Calculated properties

When In2Al2PAsSb2 [Cm] (uniaxial strain ε = -1.5% along [100]) is calculated with HISS, the mean atomic volume is 27.3 Å³ per atom.

When Ti5Ga [Cmmm] (+3% uniaxial strain along [001]) is calculated with r²SCAN+SOC, the mean atomic volume is 16.7 Å³ per atom.

We ran DFT-r2SCAN on the lithium zinc bromide Li2ZnBr4 [I-4] and found that its mean atomic volume is 27.2 Å³ per atom. In the lab, Li2ZnBr4 (Pnma) shows a volume of 24.79 Å³/atom (diffraction).

We ran optPBE-vdW on cubic perovskite BaSiO3 [Pm-3m] and found that its mean atomic volume is 11.2 Å³ per atom.

When Ag3CuIn2 intermetallic [Pm] is calculated with DFT-r2SCAN, the mean atomic volume is 17.9 Å³ per atom.

We ran BLYP on AgIr7 intermetallic [P4/mmm] (biaxially strained by -1.5% in the (110) plane) and found that its mean atomic volume is 15.5 Å³ per atom.

We ran DFT-r2SCAN on the strontium hafnium oxide SrHfO3 [R-3] and found that its mean atomic volume is 14.8 Å³ per atom.

We ran DFT-r2SCAN on Ca2SnS4 [Pbam] and found that its mean atomic volume is 22.9 Å³ per atom.

We ran SevenNet-l3i5 (machine-learned potential) on TiCu2 intermetallic [P6/mmm] and found that its mean atomic volume is 13.4 Å³ per atom.

We ran PET-OMat-S (machine-learned potential) on ZnAg [R-3m] and found that its mean atomic volume is 16.4 Å³ per atom. Experiment gives ZnAg (Pm-3m) a volume of 15.72 Å³/atom (diffraction).

We ran GFN1-xTB (tight binding) on Pb3SnSe3Te [R3m] (-3% biaxial strain in the (0001) plane) and found that its mean atomic volume is 25.5 Å³ per atom.

When C40 VSi2 [P6222] is calculated with OFR2, the mean atomic volume is 12.5 Å³ per atom. Experiment gives it a volume of 12.82 Å³/atom (diffraction).

We ran DFT-HSE06 on the gallium tin telluride Ga2SnTe4 [C2/m] (remark: doubtful: this method may have relaxed the cell to another structure than the given one) and found that its mean atomic volume is 33.9 Å³ per atom.

We ran HSE06+D3(BJ) on VClBr3 [Pmn2_1] and found that its mean atomic volume is 31.8 Å³ per atom.

We ran DFT-HSE06 on Ti3Zn intermetallic [P6_3/mmc] and found that its mean atomic volume is 16.2 Å³ per atom.

When the yttrium germanide YGe3 [Cmcm] (biaxially strained by +1.6% in the (010) plane) is calculated with DFT-r2SCAN, the mean atomic volume is 21.1 Å³ per atom.

We ran DFT (LDA) on BaMgPd2Al2 intermetallic [P-3m1] and found that its mean atomic volume is 21.1 Å³ per atom.

When antiperovskite SnSr3O is calculated with DFT-PBEsol, the mean atomic volume is 26.4 Å³ per atom.

We ran DFT-PBEsol on La2Ru3Mn [R-3m] and found that its mean atomic volume is 18.1 Å³ per atom.

When Mo2IrNi intermetallic [Pmm2] is calculated with optB86b-vdW, the mean atomic volume is 14.0 Å³ per atom.

When Au2Zn3 [R-3m] is calculated with PET-MAD-S 1.6 (machine-learned potential), the mean atomic volume is 15.4 Å³ per atom.

We ran PET-MAD-S 1.6 (machine-learned potential) on InAlHg4Sr2Si2 [C2] and found that its mean atomic volume is 24.0 Å³ per atom.

We ran r²SCAN+rVV10 on Nb6Mo4CoRu intermetallic [I4/mmm] and found that its mean atomic volume is 16.1 Å³ per atom.

We ran SevenNet-l3i5 (machine-learned potential) on RbAgTe [P63/mmc] and found that its mean atomic volume is 35.8 Å³ per atom.

We ran CHGNet 0.3.0 (machine-learned potential) on MgCN2 [R-3m] (-0.5% uniaxial strain along [0001]) and found that its mean atomic volume is 11.3 Å³ per atom.

We ran SOGGA on the molybdenum nickel germanide MoNiGe [Imma] and found that its mean atomic volume is 12.8 Å³ per atom.

We ran DFT-r2SCAN on the copper cadmium indium selenide CuCd2InSe4 [Cm] and found that its mean atomic volume is 26.7 Å³ per atom.

We ran DFT-r2SCAN on the niobium indium boride Nb2InB2 [Cmmm] and found that its mean atomic volume is 13.8 Å³ per atom.

We ran DFT-HSE06 on TiNi2Al intermetallic [I4/mmm] and found that its mean atomic volume is 12.5 Å³ per atom.

We ran DFT (LDA) on ZnCN2 [I-42d] and found that its mean atomic volume is 12.5 Å³ per atom. As measured, it has a volume of 13.16 Å³/atom (293 K, diffraction).

We ran DFT-HSE06 on AlGaSSe2 [Cc] (biaxially strained by -3% in the (001) plane) and found that its mean atomic volume is 23.2 Å³ per atom.

We ran PET-OMat-S (machine-learned potential) on VPd2Ag [P4/mmm] and found that its mean atomic volume is 15.4 Å³ per atom.